DFT results

1. ZnMgO$_2$ (#12): r2SCAN meta-GGA energy of formation -2.27 eV/atom
2. B2 ScIr (Pm-3m): DFT (PBE) energy of formation -1.02 eV/atom; vs experiment: formation enthalpy = -180 kJ/mol, or -0.93 eV per atom (give or take 0.031, by direct synthesis calorimetry)